Calculated properties

DD-RSH-CAM with spin-orbit coupling run on Cd2Ge2As3P (C2) finished: theoretical electronic band gap = 0.84 eV
r2SCAN meta-GGA run on Sm3GaS6 (Pnnm) (remark: 4f levels left out) finished: theoretical electronic band gap = 1.11 eV
DD-r2SCANH with spin-orbit coupling run on K8Pb3MgCl16 (C2/m) finished: theoretical electronic band gap = 5.69 eV
r2SCAN meta-GGA run on Y9Ga5S21 (P63) finished: theoretical electronic band gap = 1.84 eV
HSE06 hybrid DFT run on Zn3BeO4 (I-42m) finished: theoretical electronic band gap = 3.41 eV
r2SCAN meta-GGA run on SmCuO2 (R-3m) (remark: 4f levels left out) finished: theoretical electronic band gap = 2.77 eV
DD-r2SCANH with spin-orbit coupling run on K6OI4 (R-3c) finished: theoretical electronic band gap = 4.88 eV
DFT (PBEsol) run on geikielite (MgTiO3) finished: theoretical electronic band gap = 3.63 eV; vs experimental value: band gap = 3.7 eV (geikielite)
DD-RSH-CAM with spin-orbit coupling run on SrAg2SnS4 (I222) finished: theoretical electronic band gap = 1.59 eV
HSE06+D3 run on stannite Cu2CdSiTe4 (I-42m) finished: theoretical electronic band gap = 1.42 eV
evGW0 run on Ti9SnO20 (C2/m) finished: theoretical electronic band gap = 3.85 eV
HSE06 hybrid DFT run on Bi8Ge7TcTe20 (P1) finished: theoretical electronic band gap = 0.72 eV
PBE0 run on Mg15ZrSi16O48 (Cmm2) finished: theoretical electronic band gap = 2.25 eV
HSE06 hybrid DFT run on Zr6ON5 (P63/mcm) finished: theoretical electronic band gap = 0.00 eV
HSE06 hybrid DFT run on IrN2 (P21/c) finished: theoretical electronic band gap = 1.18 eV
HSE06 hybrid DFT run on Sr2SnO4 (Cmce) finished: theoretical electronic band gap = 4.67 eV; vs experimental value: optical gap = 4.6 eV (roughly, at an unstated temperature, by optical absorption)